Relaxed structures from a DFT study of Be on Hf's site in HfSiO4 (I41/amd)

They can include metastable forms and reference structures, such as a clean host or a free molecule. Learned potentials proposed many of the starting structures, and made any amorphous part.

A periodic cell (BeHf15O64Si16, charge -2), relaxed in r2SCAN with forces of up to 0.17 eV/Å left:
96
Lattice="6.5812 -6.5812 5.9708 6.5812 6.5812 5.9708 -6.5812 -6.5812 5.9708" pbc="T T T"
O -1.233 -1.601 2.66
O 1.212 -1.606 2.672
Si -0.017 -1.625 3.736
Hf 3.311 1.642 3.734
O 3.269 -2.862 4.134
O 3.304 -0.433 4.133
O -0.041 -2.856 4.795
O -0.043 -0.405 4.805
Hf -0.002 -4.943 5.22
Si 3.276 -1.647 5.24
O -4.507 -4.927 5.633
O -2.076 -4.937 5.643
O 2.083 -4.938 5.642
O 4.518 -4.921 5.643
O 2.065 1.636 5.643
O 4.489 1.657 5.628
O 1.985 -1.629 6.233
O 4.427 -1.676 6.341
Si -3.292 -4.94 6.718
Si 3.299 -4.934 6.721
Hf -0.012 -1.647 6.723
Si 3.288 1.642 6.715
Hf 6.586 4.934 6.721
O 6.575 -6.126 7.12
O -0.01 -3.73 7.104
O 6.691 -3.701 7.082
O 6.6 0.522 7.078
O -0.003 -6.159 7.156
O 6.572 2.953 7.211
O -3.289 -6.16 7.788
O 3.299 -6.159 7.791
O -3.298 -3.73 7.801
O 3.28 -3.734 7.805
O 3.27 0.446 7.809
O 3.295 2.867 7.785
Hf -3.289 -8.23 8.222
Hf 3.283 -8.226 8.209
Si -0.001 -4.923 8.219
Si 6.606 -4.889 8.187
Hf 3.397 -1.649 8.154
Si 6.582 1.652 8.196
O -1.219 -8.303 8.619
O 1.216 -8.272 8.588
O -1.219 -1.666 8.63
O 1.224 -1.663 8.605
O 7.902 -1.659 8.795
O 5.25 -1.644 8.849
O -1.239 -4.878 9.258
O 1.239 -4.874 9.255
O 5.373 -4.879 9.253
O 7.807 -4.927 9.283
O 5.367 1.635 9.3
O 7.793 1.655 9.305
Si 0.007 -8.203 9.696
Hf 3.273 -4.913 9.701
Si 0.018 -1.683 9.694
Si 6.587 -1.634 9.697
Hf 3.302 1.625 9.697
Hf 9.854 1.653 9.7
O 3.297 -9.452 10.103
O 3.24 -7.015 10.131
O 3.24 -2.879 10.149
O 9.922 -2.869 10.14
O 9.93 -0.408 10.141
O 3.23 -0.402 10.155
O 0.017 -6.878 10.55
O 0.099 -9.435 10.775
O 0.009 -2.871 10.805
O 6.6 -2.856 10.815
O 0.009 -0.44 10.764
O 6.605 -0.42 10.818
Hf -0.005 -11.559 11.172
Si 3.257 -8.247 11.198
Hf 6.579 -4.915 11.182
Si 3.281 -1.643 11.192
Si 9.891 -1.64 11.197
Hf 0.003 -5.022 11.257
O 2.091 -4.924 11.598
O 4.515 -4.945 11.608
Be 0.597 -9.017 12.263
O 2.027 -8.361 12.266
O 4.47 -8.211 12.275
O 2.079 -1.639 12.298
O 4.503 -1.645 12.271
O 8.67 -1.642 12.268
O 11.096 -1.633 12.287
Si 3.292 -4.946 12.683
Hf 6.583 -1.65 12.673
O 6.563 -6.154 13.105
O 6.584 -3.732 13.096
O 3.283 -6.159 13.765
O 3.29 -3.729 13.763
Hf 3.235 -8.235 14.2
Si 6.578 -4.941 14.177
O 5.364 -4.925 15.261
O 7.794 -4.945 15.254

A periodic cell (BeHf15O64Si16, charge -1, atomic moments summing to 0.9 μB), relaxed in r2SCAN with forces of up to 0.17 eV/Å left:
96
Lattice="6.5812 -6.5812 5.9708 6.5812 6.5812 5.9708 -6.5812 -6.5812 5.9708" pbc="T T T"
O -1.228 -1.617 2.655
O 1.218 -1.621 2.666
Si -0.011 -1.636 3.73
Hf 3.307 1.639 3.729
O 3.276 -2.866 4.142
O 3.308 -0.435 4.14
O -0.032 -2.863 4.793
O -0.033 -0.418 4.803
Hf 0.001 -4.94 5.232
Si 3.284 -1.649 5.24
O -4.504 -4.936 5.631
O -2.073 -4.943 5.639
O 2.083 -4.947 5.639
O 4.519 -4.926 5.641
O 2.07 1.637 5.636
O 4.5 1.654 5.638
O 2.004 -1.637 6.251
O 4.441 -1.663 6.35
Si -3.289 -4.946 6.716
Si 3.3 -4.937 6.718
Hf -0.015 -1.651 6.714
Si 3.286 1.644 6.714
Hf 6.588 4.936 6.72
O 6.577 -6.135 7.118
O -0.006 -3.727 7.104
O 6.693 -3.708 7.082
O 6.597 0.49 7.097
O -0.003 -6.159 7.16
O 6.577 2.924 7.186
O -3.285 -6.165 7.791
O 3.302 -6.158 7.795
O -3.296 -3.734 7.799
O 3.285 -3.729 7.796
O 3.269 0.44 7.802
O 3.292 2.863 7.788
Hf -3.284 -8.237 8.219
Hf 3.283 -8.232 8.207
Si 0.002 -4.92 8.216
Si 6.609 -4.9 8.184
Hf 3.334 -1.647 8.155
Si 6.582 1.658 8.207
O -1.217 -8.306 8.627
O 1.219 -8.268 8.592
O -1.217 -1.667 8.623
O 1.219 -1.664 8.606
O 5.262 -1.661 8.835
O 7.893 -1.664 8.789
O -1.235 -4.867 9.261
O 1.243 -4.863 9.257
O 5.376 -4.887 9.253
O 7.806 -4.933 9.285
O 5.362 1.629 9.293
O 7.798 1.647 9.3
Si 0.012 -8.2 9.702
Hf 3.282 -4.93 9.695
Si 0.012 -1.678 9.694
Si 6.596 -1.637 9.716
Hf 3.29 1.629 9.698
Hf 9.865 1.649 9.701
O 3.296 -9.453 10.104
O 3.243 -7.016 10.133
O 3.272 -2.873 10.135
O 9.907 -2.868 10.131
O 3.246 -0.414 10.137
O 9.927 -0.415 10.131
O 0.017 -6.868 10.55
O 0.107 -9.434 10.776
O 0.006 -2.868 10.799
O 6.592 -2.861 10.811
O 0.005 -0.443 10.765
O 6.597 -0.421 10.819
Hf -0.004 -11.562 11.169
Si 3.259 -8.25 11.198
Hf 0 -4.997 11.218
Hf 6.583 -4.932 11.186
Si 3.288 -1.641 11.195
Si 9.888 -1.64 11.195
O 2.079 -4.925 11.61
O 4.51 -4.946 11.601
Be 0.618 -9.039 12.261
O 2.034 -8.361 12.277
O 4.474 -8.216 12.273
O 2.08 -1.648 12.288
O 4.51 -1.645 12.271
O 8.665 -1.641 12.263
O 11.095 -1.641 12.283
Si 3.295 -4.946 12.685
Hf 6.586 -1.653 12.696
O 6.564 -6.16 13.1
O 6.587 -3.736 13.091
O 3.285 -6.165 13.759
O 3.294 -3.732 13.766
Hf 3.265 -8.238 14.19
Si 6.58 -4.944 14.173
O 7.794 -4.954 15.252
O 5.367 -4.928 15.259

A periodic cell (BeHf15O64Si16, charge +1, atomic moments summing to 0.9 μB), relaxed in r2SCAN with forces of up to 0.34 eV/Å left:
96
Lattice="6.5812 -6.5812 5.9708 6.5812 6.5812 5.9708 -6.5812 -6.5812 5.9708" pbc="T T T"
O -1.227 -1.455 2.59
O 1.213 -1.457 2.601
Si -0.013 -1.544 3.647
Hf 3.281 1.647 3.741
O -0.017 -3.128 4.112
O 3.217 -2.855 4.109
O 3.285 -0.422 4.148
O -0.042 -0.536 4.883
Si 3.198 -1.65 5.213
Hf 0.001 -5.093 5.308
O -4.493 -4.916 5.646
O 2.093 1.642 5.642
O -2.057 -4.934 5.657
O 2.063 -4.936 5.66
O 4.505 -4.889 5.658
O 4.566 1.615 5.693
O 1.927 -1.715 6.215
O 6.379 -0.662 6.177
O 4.364 -1.669 6.337
Si -3.281 -4.93 6.73
Si 3.287 -4.914 6.735
Si 3.307 1.634 6.734
Hf 6.579 5.079 6.714
Hf -0.019 -1.555 6.846
O 6.569 -6.046 7.111
O -0.007 -3.695 7.061
O 6.69 -3.635 7.115
O -0.013 -6.139 7.187
O 6.57 2.901 7.225
O -3.263 -6.148 7.806
O 3.277 -6.136 7.814
O -3.286 -3.735 7.832
O 3.267 -3.717 7.829
O 3.226 0.423 7.809
O 3.32 2.867 7.793
Hf -3.296 -8.223 8.207
Hf 3.291 -8.216 8.207
Si -0.005 -4.866 8.206
Si 6.601 -4.831 8.205
Hf 3.383 -1.641 8.229
O 1.215 -1.6 8.64
O -1.225 -8.246 8.675
O 1.216 -8.177 8.652
O -1.22 -1.608 8.664
O 7.869 -1.631 8.74
Si 6.572 2.334 8.724
O 5.258 -1.634 8.824
O 1.191 -4.871 9.313
O 5.378 -4.885 9.285
O 7.791 -4.938 9.312
O -1.205 -4.845 9.307
O 5.331 1.486 9.266
O 7.827 1.505 9.265
Si 0.006 -8.287 9.698
Hf 3.296 -4.932 9.704
Si 6.587 -1.651 9.685
Si 0.009 -1.57 9.714
Hf 3.283 1.617 9.707
Hf 9.87 1.634 9.713
O 3.359 -9.447 10.081
O 3.268 -7.013 10.153
O 3.224 -2.895 10.172
O 9.904 -2.876 10.156
O 3.245 -0.421 10.162
O 9.902 -0.414 10.154
O 0.121 -9.413 10.816
O -0.051 -6.918 10.771
O 6.605 -2.87 10.81
O 0.01 -2.773 10.817
O 0.005 -0.37 10.801
O 6.605 -0.478 10.863
Hf -0.005 -11.48 11.21
Si 3.329 -8.264 11.2
Hf 6.577 -4.901 11.2
Hf -0.015 -4.731 11.171
Si 3.283 -1.654 11.21
Si 9.877 -1.643 11.209
O 4.465 -4.933 11.602
O 1.977 -5.001 11.684
O 2.111 -8.37 12.277
O 4.554 -8.278 12.264
O 4.505 -1.653 12.294
O 2.066 -1.633 12.293
O 8.666 -1.643 12.302
O 11.1 -1.631 12.277
Be 0.597 -8.882 12.358
Si 3.254 -4.96 12.701
Hf 6.585 -1.663 12.688
O 6.56 -6.1 13.122
O 6.585 -3.695 13.113
O 3.335 -6.177 13.769
O 3.251 -3.729 13.765
Hf 3.226 -8.236 14.217
Si 6.577 -4.892 14.206
O 5.366 -4.87 15.283
O 7.793 -4.902 15.274

A periodic cell (BeHf15O64Si16, charge +3, atomic moments summing to 0.9 μB), relaxed in r2SCAN with forces of up to 0.29 eV/Å left:
96
Lattice="6.5812 -6.5812 5.9708 6.5812 6.5812 5.9708 -6.5812 -6.5812 5.9708" pbc="T T T"
O -1.224 -1.457 2.604
O 1.226 -1.469 2.593
Si 0.004 -1.563 3.642
Hf 3.284 1.676 3.728
O 0.005 -3.142 4.112
O 3.254 -2.841 4.129
O 3.316 -0.39 4.13
O 0.035 -0.585 4.908
Si 3.239 -1.607 5.156
Hf 0.009 -5.079 5.302
O -4.488 -4.92 5.636
O -2.048 -4.913 5.649
O 4.513 -4.891 5.645
O 2.102 1.649 5.641
O 2.071 -4.922 5.658
O 4.576 1.632 5.697
O 5.914 -0.954 6.202
O 2.141 -1.672 6.332
O 4.572 -1.589 6.259
Si -3.274 -4.925 6.72
Si 3.299 -4.901 6.729
Si 3.314 1.65 6.737
Hf 6.572 5.067 6.718
Hf -0.003 -1.562 6.827
O 6.574 -6.065 7.109
O 0.028 -3.673 7.059
O 6.696 -3.652 7.127
O -0.022 -6.128 7.18
O 6.578 2.898 7.216
O -3.251 -6.14 7.798
O 3.281 -6.114 7.82
O -3.295 -3.715 7.814
O 3.323 -3.674 7.801
O 3.27 0.414 7.795
O 3.312 2.872 7.812
Hf -3.293 -8.217 8.174
Hf 3.289 -8.2 8.215
Si 0.005 -4.862 8.199
Si 6.61 -4.86 8.208
Hf 3.276 -1.625 8.285
O -1.211 -1.606 8.638
O 1.204 -1.597 8.645
O -1.228 -8.292 8.653
O 1.209 -8.105 8.688
Si 6.585 2.322 8.712
O 5.287 -1.607 8.799
O 7.861 -1.62 8.785
O 1.197 -4.883 9.317
O 5.39 -4.908 9.294
O 7.798 -4.95 9.316
O -1.198 -4.824 9.299
O 5.339 1.482 9.261
O 7.835 1.485 9.262
Si -0.016 -8.305 9.698
Hf 3.314 -4.943 9.701
Si -0.009 -1.57 9.716
Si 6.578 -1.649 9.745
Hf 3.297 1.648 9.707
Hf 9.875 1.635 9.708
O 3.337 -9.429 10.096
O 3.237 -2.873 10.14
O 9.891 -2.855 10.138
O 3.281 -0.436 10.135
O 9.882 -0.423 10.135
O 3.284 -7.001 10.156
O 0.165 -9.458 10.786
O -0.323 -7.003 10.848
O 6.585 -2.88 10.814
O -0.001 -2.769 10.809
O -0.009 -0.381 10.798
O 6.587 -0.475 10.878
Hf -0.013 -4.709 11.15
Hf -0.002 -11.524 11.193
Si 3.315 -8.242 11.207
Hf 6.588 -4.917 11.208
Si 3.289 -1.656 11.214
Si 9.863 -1.638 11.218
O 4.464 -4.923 11.6
O 1.966 -5.016 11.684
Be 0.675 -9.032 12.294
O 2.073 -8.318 12.286
O 4.543 -8.264 12.279
O 4.51 -1.658 12.286
O 2.064 -1.628 12.271
O 8.65 -1.64 12.306
O 11.092 -1.624 12.276
Si 3.248 -4.955 12.699
Hf 6.584 -1.658 12.719
O 6.569 -6.118 13.113
O 6.61 -3.702 13.115
O 3.342 -6.178 13.763
O 3.238 -3.726 13.769
Hf 3.289 -8.222 14.201
Si 6.589 -4.905 14.201
O 7.807 -4.951 15.265
O 5.372 -4.889 15.273

A periodic cell (BeHf41O168Si42, charge -2), relaxed in r2SCAN with forces of up to 0.11 eV/Å left:
252
Lattice="-13.1625 0 5.9708 -6.5812 -13.1625 0 3.2906 3.2906 14.927" pbc="T T T"
O -4.542 -8.364 0.334
Si -3.291 -4.934 0.756
O -6.458 -10.293 1.108
O -6.585 -12.717 1.16
O -9.859 -12.738 1.818
O -3.308 -6.152 1.832
O -3.287 -3.715 1.836
Si -6.55 -11.474 2.221
Si -6.582 -4.925 2.234
Hf -3.295 -1.637 2.248
O -5.355 -1.61 2.671
O -1.214 -1.637 2.654
O -5.26 -8.254 2.827
O -7.915 -8.239 2.878
O -11.95 -11.527 3.327
O -7.781 -11.46 3.289
O -7.795 -4.929 3.342
O -5.369 -4.919 3.345
Hf -9.867 -11.491 3.726
Si -6.578 -8.218 3.723
Hf -9.87 -4.953 3.737
Hf -3.305 -4.936 3.74
Si -6.58 -1.632 3.738
O -3.277 -0.419 4.15
O -9.939 -9.47 4.189
O -9.934 -6.978 4.19
O -3.241 -6.991 4.179
O -9.874 -2.861 4.15
O -3.287 -2.853 4.154
O -13.162 -9.44 4.815
O -13.157 -7.01 4.817
O -6.562 -7.005 4.847
O -6.58 -2.847 4.82
O -6.583 -0.422 4.826
O -0.005 -0.414 4.812
O -6.562 -9.433 4.854
Hf -13.153 -11.512 5.23
Hf -6.578 -11.485 5.221
Si -9.896 -8.224 5.22
Hf -13.165 -4.94 5.225
Hf -6.586 -4.944 5.221
Si -9.874 -1.649 5.23
Si -3.286 -1.634 5.23
O -17.656 -11.526 5.629
O -15.228 -11.517 5.641
O -8.649 -11.515 5.634
O -11.091 -11.532 5.65
O -11.1 -4.915 5.656
O -8.658 -4.928 5.654
O -4.505 -4.925 5.651
O -2.07 -4.916 5.654
O -15.261 -8.21 6.299
O -11.102 -8.225 6.327
O -8.674 -8.222 6.306
O -4.493 -8.224 6.316
O -11.092 -1.644 6.31
O -8.659 -1.645 6.311
O -4.503 -1.637 6.311
O -2.071 -1.64 6.313
Si -16.444 -11.522 6.72
Si -9.865 -11.518 6.714
Hf -13.188 -8.222 6.723
Hf -6.587 -8.22 6.699
Si -9.878 -4.93 6.724
Si -3.289 -4.926 6.729
Hf -13.165 -1.642 6.729
Hf -6.58 -1.645 6.717
O -13.165 -10.299 7.135
O -6.583 -10.298 7.143
O -13.167 -6.147 7.137
O -6.581 -6.148 7.147
O -13.167 -3.71 7.141
O -6.579 -3.712 7.141
O -6.582 0.429 7.14
O 0.001 0.433 7.138
O -16.439 -10.316 7.812
O -9.867 -10.304 7.797
O -9.878 -6.146 7.805
O -3.289 -6.147 7.803
O -9.873 -3.714 7.807
O -3.292 -3.711 7.81
O -9.868 0.422 7.795
O -3.28 0.43 7.797
Si -13.16 -11.515 8.215
Hf -16.515 -8.227 8.233
Hf -9.883 -8.227 8.202
Hf -3.293 -8.225 8.208
Si -13.169 -4.931 8.215
Si -6.58 -4.93 8.219
Hf -9.871 -1.643 8.217
Hf -3.29 -1.641 8.227
Si 0.001 1.648 8.216
O -14.385 -8.225 8.62
O -11.953 -8.225 8.634
O -7.808 -8.226 8.623
O -5.366 -8.227 8.625
O -11.947 -1.634 8.628
O -7.799 -1.647 8.625
O -5.366 -1.64 8.626
O -1.214 -1.645 8.631
O -18.513 -11.508 9.292
O -14.373 -11.52 9.297
O -11.942 -11.512 9.292
O -14.382 -4.928 9.297
O -11.951 -4.931 9.293
O -7.8 -4.93 9.297
O -5.364 -4.929 9.3
O -1.216 1.646 9.297
O 1.218 1.651 9.295
Hf -16.444 -11.507 9.709
Si -13.177 -8.225 9.704
Si -6.588 -8.227 9.696
Hf -9.873 -4.935 9.71
Hf -3.287 -4.937 9.722
Si -13.164 -1.631 9.708
Si -6.583 -1.642 9.706
Si 0.004 -1.643 9.71
Hf -3.29 1.642 9.706
O -9.874 -9.445 10.115
O -9.877 -7.008 10.121
O -3.288 -7.024 10.104
O -9.875 -2.856 10.12
O -3.295 -2.859 10.138
O -9.867 -0.425 10.118
O -3.294 -0.427 10.101
O -16.391 -9.455 10.151
O -13.169 -9.442 10.787
O -6.582 -9.442 10.781
O -13.171 -7.008 10.787
O -6.588 -7.012 10.779
O -13.162 -2.85 10.785
O -6.581 -2.861 10.779
O -6.598 -0.42 10.776
O 0.019 -0.418 10.777
Si -16.439 -8.222 11.205
Si -9.877 -8.229 11.194
Si -3.289 -8.23 11.191
Hf -13.168 -4.931 11.195
Hf -6.577 -4.933 11.218
Si -9.869 -1.639 11.2
Si -3.292 -1.628 11.213
Hf -6.58 1.643 11.204
Hf 0 1.645 11.203
O -17.667 -11.518 11.614
O -15.233 -11.526 11.619
O -4.502 -5.009 11.614
O -2.073 -4.978 11.579
O -11.096 -4.934 11.604
O -8.668 -4.933 11.611
O -4.504 1.637 11.612
O -2.075 1.64 11.613
O 2.077 1.65 11.612
O -4.537 -1.58 12.243
O -2.044 -1.568 12.238
O -15.229 -8.221 12.297
O -11.092 -8.231 12.272
O -8.659 -8.227 12.272
O -4.503 -8.217 12.276
O -11.092 -1.633 12.272
O -8.656 -1.644 12.28
Hf -13.161 -8.225 12.691
Hf -6.589 -8.211 12.686
Si -9.884 -4.937 12.693
Si -3.277 -4.906 12.696
Hf -13.161 -1.634 12.692
Hf -6.564 -1.647 12.697
Hf -0.022 -1.641 12.701
Si -9.87 1.643 12.693
Si -3.29 1.626 12.702
O -13.161 -10.296 13.106
O -6.577 -10.291 13.105
O -6.601 -6.151 13.089
O -13.16 -6.149 13.102
O -13.157 -3.714 13.101
O -6.578 -3.723 13.088
O -6.592 0.44 13.101
O 0.016 0.443 13.1
O -3.266 -3.58 13.545
O -16.452 -10.303 13.771
O -9.871 -10.294 13.756
O -9.901 -6.162 13.757
O -3.177 -6.144 13.768
O -9.907 -3.711 13.758
O -9.877 0.428 13.774
O -3.291 0.431 13.796
Hf -3.294 -8.257 14.164
Hf -9.872 -8.226 14.183
Si -13.159 -4.931 14.182
Si -6.588 -4.936 14.197
Hf -9.872 -1.651 14.185
Si -6.584 1.649 14.186
Si 0.005 1.655 14.185
Hf -3.294 -1.723 14.255
O -14.378 -8.23 14.6
O -11.947 -8.23 14.594
O -7.792 -8.226 14.588
O -5.356 -8.215 14.595
O -11.949 -1.642 14.593
O -7.814 -1.643 14.605
O -5.393 -1.617 14.583
O -1.192 -1.605 14.583
O -7.88 -4.921 15.19
Be -2.678 -5.733 15.254
O -5.44 -4.966 15.3
O -14.381 -4.931 15.252
O -11.953 -4.935 15.268
O -7.803 1.65 15.263
O 1.224 1.65 15.262
O -5.372 1.66 15.268
O -1.207 1.657 15.267
Si -13.161 -8.229 15.676
Si -6.577 -8.223 15.673
Hf -9.864 -4.932 15.691
Si -6.589 -1.638 15.679
Hf -9.871 1.642 15.675
Hf -3.29 1.643 15.669
O -3.273 -2.765 16.043
O -16.46 -9.45 16.089
O -9.868 -9.435 16.083
O -9.878 -7.013 16.087
O -9.888 -2.851 16.088
O -9.88 -0.422 16.095
O -3.296 -0.336 16.171
O -13.162 -9.443 16.758
O -13.159 -7.013 16.752
O -6.611 -7.03 16.768
O -13.161 -2.861 16.758
O -6.603 -2.835 16.772
O -6.585 -0.413 16.752
Hf -6.473 -4.93 17.112
Si -9.869 -8.226 17.168
Hf -13.164 -4.935 17.168
Si -9.882 -1.642 17.174
Hf -6.574 1.642 17.174
O -11.093 -4.93 17.598
O -8.652 -4.934 17.563
O -8.654 1.644 17.584
O -4.514 1.682 17.598
O -15.235 -8.249 18.24
O -11.087 -8.228 18.248
O -11.097 -1.646 18.255
O -8.667 -1.63 18.254
Hf -13.155 -8.231 18.658
Si -9.851 -4.933 18.653
Si -9.87 1.636 18.66
O -13.157 -6.163 19.062
O -13.211 -3.728 19.089
O -6.585 2.861 19.081
O -9.876 0.429 19.747
O -9.871 2.854 19.74
Si -13.19 -4.958 20.158
O -11.937 -1.649 20.582

A periodic cell (BeHf41O168Si42), relaxed in r2SCAN:
252
Lattice="-13.1625 0 5.9708 -6.5812 -13.1625 0 3.2906 3.2906 14.927" pbc="T T T"
Si -3.299 -4.952 0.756
O -6.6 -10.394 1.105
O -6.583 -12.826 1.23
O -9.893 -12.729 1.836
O -3.296 -3.725 1.825
O -3.329 -6.153 1.857
Si -6.59 -11.529 2.223
Si -6.615 -4.952 2.232
Hf -3.289 -1.648 2.235
O -7.803 -8.097 2.665
O -5.37 -1.65 2.652
O -1.229 -1.68 2.659
O -5.243 -8.205 2.756
O -11.958 -11.495 3.326
O -7.806 -11.529 3.328
O -5.386 -4.969 3.298
O -7.816 -4.927 3.325
Hf -9.868 -11.524 3.735
Si -6.535 -8.214 3.699
Hf -9.887 -4.93 3.739
Hf -3.302 -4.934 3.73
Si -6.584 -1.655 3.735
O -9.881 -9.435 4.148
O -9.879 -2.864 4.148
O -3.309 -2.866 4.141
O -3.304 -0.431 4.144
O -9.917 -7.007 4.158
O -3.216 -7.002 4.202
O -13.242 -9.43 4.84
O -6.62 -9.433 4.786
O -13.25 -7.025 4.83
O -6.578 -7.012 4.821
O -6.579 -2.87 4.815
O -6.589 -0.434 4.81
O -0.005 -0.438 4.804
Hf -13.183 -11.527 5.225
Hf -6.591 -11.51 5.203
Si -9.891 -8.223 5.234
Hf -13.18 -4.929 5.225
Hf -6.588 -4.948 5.229
Si -9.872 -1.646 5.227
Si -3.3 -1.649 5.22
O -17.656 -11.525 5.625
O -11.105 -11.505 5.641
O -8.67 -11.519 5.636
O -11.103 -4.943 5.644
O -8.665 -4.942 5.641
O -4.508 -4.942 5.627
O -2.07 -4.924 5.64
O -15.241 -11.486 5.652
O -11.126 -8.235 6.3
O -8.682 -8.218 6.315
O -4.507 -8.233 6.311
O -11.084 -1.66 6.309
O -8.653 -1.649 6.306
O -4.513 -1.645 6.303
O -2.081 -1.648 6.294
O -15.698 -8.214 6.354
Si -16.464 -11.496 6.728
Si -9.884 -11.514 6.716
Hf -13.162 -8.234 6.712
Hf -6.588 -8.224 6.703
Si -9.881 -4.939 6.72
Si -3.292 -4.939 6.71
Hf -13.167 -1.653 6.712
Hf -6.585 -1.651 6.722
O -13.187 -10.294 7.139
O -6.593 -10.289 7.118
O -13.185 -6.173 7.129
O -6.577 -6.15 7.137
O -13.174 -3.742 7.119
O -6.575 -3.723 7.139
O -6.585 0.43 7.127
O -0.001 0.44 7.115
O -16.499 -10.295 7.83
O -9.88 -10.298 7.797
O -9.884 -6.158 7.797
O -3.296 -6.153 7.796
O -9.87 -3.725 7.8
O -3.301 -3.72 7.786
O -9.874 0.435 7.797
O -3.304 0.432 7.798
Si -13.173 -11.52 8.213
Si -6.588 -11.508 8.197
Hf -9.865 -8.228 8.22
Hf -3.294 -8.235 8.232
Si -13.172 -4.949 8.206
Si -6.576 -4.937 8.222
Hf -9.879 -1.643 8.207
Hf -3.291 -1.643 8.2
Hf -16.457 -8.227 8.346
O -14.359 -8.231 8.583
O -11.944 -8.232 8.611
O -7.801 -8.206 8.623
O -5.372 -8.222 8.622
O -11.941 -1.683 8.629
O -5.364 -1.652 8.622
O -7.796 -1.642 8.627
O -1.219 -1.613 8.596
O -18.544 -11.526 9.307
O -14.387 -11.529 9.293
O -11.951 -11.513 9.288
O -14.387 -4.943 9.286
O -11.95 -4.947 9.281
O -7.793 -4.938 9.297
O -5.361 -4.937 9.312
O -1.224 1.645 9.278
O 1.21 1.655 9.279
Hf -16.476 -11.525 9.706
Si -13.157 -8.232 9.693
Si -6.584 -8.213 9.705
Hf -9.865 -4.937 9.699
Hf -3.281 -4.937 9.676
Si -13.166 -1.656 9.694
Si -6.577 -1.649 9.704
Si -0.001 -1.619 9.671
Hf -3.294 1.643 9.701
O -9.87 -9.444 10.116
O -9.87 -7.013 10.116
O -3.325 -7.017 10.139
O -9.859 -2.869 10.116
O -3.254 -2.859 10.092
O -9.872 -0.434 10.11
O -3.32 -0.431 10.129
O -16.38 -9.454 10.172
O -13.172 -9.446 10.773
O -6.616 -9.441 10.768
O -13.168 -7.017 10.769
O -6.57 -7 10.795
O -13.164 -2.867 10.778
O -6.581 -2.862 10.788
O -6.553 -0.438 10.792
O 0.004 -0.413 10.765
Si -3.302 -8.261 11.207
Si -16.429 -8.229 11.24
Si -9.863 -8.228 11.199
Hf -13.161 -4.936 11.18
Hf -6.566 -4.931 11.22
Si -3.279 -1.662 11.19
Si -9.868 -1.649 11.19
Hf -6.59 1.643 11.193
Hf -0.001 1.666 11.186
O -2.052 -4.999 11.501
O -17.672 -11.516 11.605
O -15.233 -11.545 11.616
O -11.077 -4.936 11.598
O -8.641 -4.944 11.611
O -4.512 1.648 11.61
O -2.079 1.64 11.604
O 2.071 1.649 11.604
O -4.476 -4.788 11.66
O -4.548 -8.348 12.232
O -15.224 -8.226 12.32
O -11.085 -8.232 12.27
O -8.651 -8.222 12.281
O -4.466 -1.747 12.316
O -11.083 -1.649 12.267
O -8.652 -1.641 12.272
O -2.063 -1.617 12.268
Si -3.215 -5.099 12.629
Hf 0.011 -1.614 12.65
Hf -13.157 -8.232 12.692
Hf -6.561 -8.231 12.696
Si -9.863 -4.936 12.682
Hf -13.163 -1.632 12.666
Hf -6.587 -1.648 12.69
Si -9.875 1.64 12.686
Si -3.292 1.653 12.683
O -13.162 -10.308 13.099
O -6.608 -10.305 13.095
O -13.144 -6.153 13.074
O -6.524 -6.137 13.135
O -13.146 -3.71 13.078
O -6.604 -3.709 13.113
O -6.565 0.421 13.105
O -0.004 0.433 13.098
O -3.35 -6.373 13.506
O -2.754 -3.861 13.739
O -16.453 -10.305 13.76
O -9.871 -10.306 13.774
O -9.868 -6.15 13.765
O -9.859 -3.721 13.763
O -9.877 0.426 13.768
O -3.297 0.426 13.762
Si -13.149 -4.932 14.141
Hf -9.868 -8.225 14.177
Si -6.548 -4.911 14.208
Hf -9.874 -1.642 14.173
Hf -3.273 -1.59 14.185
Si -6.579 1.641 14.182
Si -0.01 1.649 14.18
Hf -3.304 -8.211 14.255
O -5.398 -8.272 14.585
O -14.372 -8.224 14.604
O -11.942 -8.234 14.582
O -7.816 -8.215 14.607
O -5.364 -1.65 14.589
O -1.228 -1.652 14.601
O -11.943 -1.624 14.57
O -7.798 -1.645 14.593
O -1.786 -4.52 14.677
O -14.37 -4.935 15.205
O -11.936 -4.936 15.225
O -7.78 -4.955 15.281
O -5.339 -4.789 15.286
O -7.798 1.638 15.258
O -5.36 1.638 15.259
O -1.229 1.641 15.259
O 1.201 1.638 15.263
Si -13.15 -8.236 15.673
Si -6.593 -8.225 15.678
Hf -9.868 -4.942 15.66
Si -6.585 -1.645 15.675
Hf -9.877 1.647 15.668
Hf -3.293 1.66 15.688
O -16.45 -9.45 16.056
O -9.88 -9.441 16.097
O -9.88 -7.008 16.085
Be -4.145 -4.277 16.136
O -9.874 -2.871 16.082
O -3.451 -2.872 16.058
O -9.869 -0.435 16.081
O -3.276 -0.446 16.073
O -13.135 -9.455 16.745
O -13.137 -7.012 16.738
O -13.167 -2.847 16.693
O -6.577 -6.999 16.753
O -6.595 -2.858 16.765
O -6.584 -0.429 16.753
Hf -13.155 -4.932 17.085
Si -9.884 -8.219 17.173
Hf -6.637 -4.946 17.204
Si -9.871 -1.651 17.158
Hf -6.589 1.649 17.169
O -11.103 -4.957 17.551
O -8.685 -4.938 17.608
O -8.662 1.643 17.578
O -4.507 1.627 17.578
O -15.212 -8.317 18.201
O -8.666 -1.665 18.25
O -11.091 -1.641 18.233
O -11.099 -8.218 18.255
Hf -13.195 -8.225 18.66
Si -9.925 -4.941 18.663
Si -9.878 1.651 18.663
O -13.125 -3.677 18.94
O -13.281 -6.123 19.031
O -6.569 2.857 19.071
O -9.884 0.412 19.723
O -9.873 2.839 19.767
Si -13.388 -4.842 20.012
O -11.963 -1.665 20.562
